Calculated properties

Crystal; Symmetry; Case; Functional; Remark; Result; measured
hcp gold; P6₃/mmc, no. 194; -; DFT-PBEsol; -; "a 2.847 angstrom; lattice parameter c 4.853 angstrom"; a = 2.9, c = 4.88 Å (diffraction)
ordered Hf₀.₅Zr₀.₅O₂; I4₁/a, no. 88; -; DFT (LDA); -; "a 5.014 angstrom; lattice parameter c 10.19 angstrom; D_calc 8.654 g/cc; average nearest-neighbor distance 2.054 angstrom; smallest interatomic separation 2.050 angstrom"; -
As1 Ni1 Si1; F4̄3m, no. 216; (110) facet, 7.9 Å thin film; DFT (LDA); -; "average nearest-neighbor distance 2.312 angstrom; film thickness t from the outermost nuclear positions 5.894 angstrom; smallest interatomic separation 2.223 angstrom"; -
ordered InP₀.₂As₀.₈; I4̄m2, no. 119; (100) facet, 8.7 Å thin film; DFT-r2SCAN; -; IP 5.2 eV; -
As1 Ba1 Cd1 F1; P4/nmm, no. 129; (100) facet, 6.6 Å thin film; DFT-r2SCAN; -; "average nearest-neighbor distance 2.609 angstrom; film thickness t from the outermost nuclear positions 4.796 angstrom; smallest interatomic separation 2.535 angstrom"; -
Ti2AlN; P63/mmc; neutral Al interstitial, 32-atom cell, from the pure elements; DFT-PBEsol; -; formation energy 3.3 eV; -
HfNbC2; P4/mmm; (110) surface, 4.6 Å film; DFT-PBE; -; "average nearest-neighbor distance 2.197 angstrom; film thickness t from the outermost nuclear positions 2.296 angstrom; smallest interatomic separation 2.145 angstrom"; -
moganite (silica); -; -; HSE06@PBE; -; calculated VBM–CBM gap 7.8 eV; SiO2 (phase not stated): band gap = 9.0 eV (300 K)
Pb8Se5S3; -; sheet; DFT-PBE; doubtful; IP 6.5 eV; -
ordered NbMoS₀.₅Se₃.₅; P3m1, no. 156; -; GFN1-xTB (tight binding); -; mean density of states in a window of roughly ±0.4 eV centred on E_F 0.520 states/eV per atom; -
Mn3AlC; Pm-3m; -; PW91; -; "mean density of states in a window of roughly ±0.4 eV centred on E_F 0.809 states/eV per atom; spin polarization ratio near the Fermi energy -27.65 %; maximum local spin moment 1.235 μ_B"; ordered moment = 1.25 μB (perovskite type, for Mn)
C27 In1 Si26; F4̄3m, no. 216; -; DFT-PBE; doubtful: the moment doesn't fit the electron count, so bands are partly filled on this k-mesh; maximum local spin moment 0.114 μ_B; -
BaHCl; P4/nmm; neutral H interstitial, 24-atom cell; optB88-vdW; -; "calculated largest energy gap near the Fermi level 2.712 eV; calculated HOMO-LUMO gap 0.442 eV"; -
Hf3ZrN4; Pm-3m; neutral N vacancy (next to 4 Hf and 2 Zr), 32-atom cell; DFT-PBEsol; -; mean density of states in a window of roughly ±0.4 eV centred on E_F 0.328 states/eV per atom; -
ordered Hf₀.₅Zr₀.₅S₂; P2₁/m, no. 11; -; DFT-PBEsol; -; smallest interatomic separation 2.514 angstrom; -
ordered Zn₀.₅Hg₀.₅S₀.₅Te₀.₅; R3m, no. 160; -; DFT-PBEsol; -; calculated VBM–CBM gap 0.0 eV; -
Bi2 Se1 Te2; R3̄m, no. 166; free-standing 2D crystal, thickness 1 layer; PBE+D3(BJ); -; electron affinity (EA) 4.4 eV; -
Ge1 Pt3 Si1; Cmcm, no. 63; -; DFT-PBEsol; -; average volume per atom 15 Å³/atom; -
molybdenum disulfide (MoS₂); -; free-standing 2D crystal; HSE06@PBE; -; electron affinity (EA) 3.9 eV; -
Bi1 Ge2 Sb1 Te5; Cm, no. 8; (010) facet, 6.2 Å thin film; DFT-PBE; -; "average nearest-neighbor distance 2.801 angstrom; film thickness t from the outermost nuclear positions 3.631 angstrom; smallest interatomic separation 2.716 angstrom"; -
hcp magnesium; P6₃/mmc, no. 194; neutral H in an interstitial position, 36-atom supercell; DFT-r2SCAN; -; maximum host-atom displacement 0.075 angstrom; -
ordered AlP₀.₆As₀.₄; R3m, no. 160; (112̄0) facet, 7.9 Å thin film; PET-OMAD-S+D3(BJ) (machine-learned potential); -; surface formation energy 1.2 J/m^2; -
Al1 Ga1 N3 Sc1; P3m1, no. 156; Si-on-Ga substitution (site 2 of 2), 1 out of 6; B3LYP; -; "calculated largest energy gap near the Fermi level 3.516 eV; calculated HOMO-LUMO gap 0.000 eV"; -
bismuth oxyselenide (Bi₂O₂Se); I4/mmm, no. 139; (101) facet, 7.5 Å thin film; PBE+D4; -; calculated minimum vertical band gap 1.770 eV; -